Simulation summary

Ga$_2$Al$_2$AsSb$_3$ (R3m), ε_[0001] = -0.75%, uniaxial; PET-OMat-S (machine-learned potential); softest optical mode frequency at q = 0 (negative if unstable): 36.87 1/cm
PbGe$_5$ (P3m1); LDA; DOS within ~0.2 eV of E$_F$: 0.139 states/eV per atom
SrCaPd4As4 (C2/m); PBEsol; mean atomic volume: 19.0 Å³/atom
stannite-type AZTS; LDA; mean atomic volume: 21.6 Å³/atom
ZrTaSiN (R3m); r²SCAN; mean atomic volume: 14.7 Å³/atom
GeGa2Te4 (R-3m), +2.4% biaxial strain in the (0001) plane; r2SCAN+rVV10; DOS within ~0.2 eV of E$_F$: 0.400 states/eV per atom
ScGaAl$_2$N$_4$ (Cm), ε_[010] = -3%, uniaxial; PBE; theoretical direct band gap: 3.211 eV
rock-salt lead monoselenide; rev-vdW-DF2; mean atomic volume: 29.3 Å³/atom [expt.: volume = 28.45 Å³/atom (120 K, diffraction)]